Simulation summary

formula; space group; system; theory; remark; result; experiment
Ca2TiNbO6; P4/mmm, #123; on the lattice of Sr2TiNbO6; DFT (PBEsol); -; D(E) averaged from about 0.2 eV below to about 0.2 eV above EF 0.214 states/eV per atom; -
delta-Al3Ni2; -; -; SevenNet-l3i5 (machine-learned potential); -; ΔEf -0.65 eV atom⁻¹; formation enthalpy = -282.42 kJ/mol (298 K)
ordered Ba0.5Sr0.5ZrO3; Amm2, #38; +3.6% biaxial strain in the (001) plane, other dimensions held; DFT (PBEsol); -; mean in-plane stress (negative in compression) 11.52 GPa; -
SnF2 (tin(II) fluoride); P42/mnm, #136; -; DFT-LDA; -; V/N 17.8 Å3/atom; SnF2 (P212121): volume = 18.11 Å³/atom (diffraction)
B2 NiTi; Pm-3m, #221; -; PET-OMat-S (machine-learned potential); -; V/N 13.6 Å3/atom; NiTi (P21/m): volume = 13.73 Å³/atom (diffraction)
VPtTe4; P2/m, #10; +6.75% shear strain between [100] and [010]; r²SCAN+rVV10; -; "D(E) averaged from about 0.2 eV below to about 0.2 eV above EF 0.430 states/eV per atom; spin polarisation near the Fermi level 25.11 %; max. atomic spin moment ms 1.863 Bohr magnetons"; -
PtInTl; F-43m, #216; -; PET-OMAD-S (machine-learned potential); without LO-TO splitting; highest optical phonon frequency at Γ 126 1/cm; -
Lu2Y3V2O12; C2/m, #12; -; PBE+U; -; max. atomic spin moment ms 0.560 Bohr magnetons; -
Ga2AlSb3; P3m1, #156; -; RPBE; -; compression modulus 41 GPa; -
ordered WReS2Te0.5Se1.5; Pm, #6; at 1 GPa; PBE+D3(BJ); -; D(E) averaged from about 0.4 eV below to about 0.4 eV above EF 0.389 states/eV per atom; -
WSSe; R3m, #160; -; DFT-LDA; -; V/N 18.3 Å3/atom; -
TiSi (titanium monosilicide); Cmmm, #65; -1% uniaxial strain along [100]; DFT (PBE); -; "D(E) averaged from about 0.2 eV below to about 0.2 eV above EF 0.579 states/eV per atom; strain energy per atom 0.514 meV atom⁻¹; uniaxial normal stress (compression negative) -1.123 GPa"; -
ZrGeO4 (zirconium germanate); Cmmm, #65; +3% uniaxial strain along [100]; DFT-LDA; -; V/N 11.0 Å3/atom; unstrained ZrGeO4 (I41/a): volume = 10.41 Å³/atom (diffraction)
CaAl2HfO6; R32, #155; -; DFT-LDA; -; conduction-band effective mass 0.69 m_e; -
ordered Zn0.5Hg0.5Se0.75Te0.25; Pm, #6; at 2 GPa; Stillinger-Weber (force field); -; V/N 25.7 Å3/atom; -
Mg5S4Te; I-4m2; -; DFT (PBE); -; ΔEf -1.28 eV atom⁻¹; -
NiAg; P-6m2, #187; -; DFT (PBE); -; V/N 14.4 Å3/atom; -
Pb2Ru2O5; P4/mmm; -; DFT (PBEsol); -; D(E) averaged from about 0.2 eV below to about 0.2 eV above EF 0.687 states/eV per atom; -
Ta2Nb2AsP3; C2; -1% uniaxial strain along [100]; DFT-LDA; doubtful; D(E) averaged from about 0.2 eV below to about 0.2 eV above EF 0.107 states/eV per atom; -
ordered GaTe0.5Se0.5; R3m, #160; -3.6% biaxial strain in the (0001) plane; rev-vdW-DF2; without LO-TO splitting; highest optical phonon frequency at Γ 295 1/cm; -
PtSn4; Ccce, #68; -0.75% biaxial strain in the (001) plane; AM05; -; V/N 23.1 Å3/atom; unstrained PtSn4 (Ccce): volume = 23.39 Å³/atom (diffraction)
HfC (hafnium monocarbide); P63mc, #186; -; DFT (PBE); -; lowest optical-branch frequency at the BZ center (negative for an imaginary mode) 71.33 1/cm; -
GaTaO4 (gallium tantalate); P1, #1; -; DFT-LDA; -; conduction-band effective mass 0.73 m_e; -
L10 NiZn; P4/mmm; -1% uniaxial strain along [110]; DFT (PBEsol); -; D(E) averaged from about 0.2 eV below to about 0.2 eV above EF 0.322 states/eV per atom; -